Compound	Symmetry	System	Functional	Remark	Result	experimental value
Pb₂HfTiO₆	#99	-	PBE	-	volume 14.0 Å³/atom	-
zinc blende boron phosphide	#216	(001) biaxial strain, ε∥ = +2.25%, ε⊥ = 0	PBEsol	without LO-TO splitting	highest zone-center phonon 790 cm-1	unstrained BP (zinc blende, F-43m): highest zone-centre phonon 794 cm⁻¹ (300 K, Raman scattering)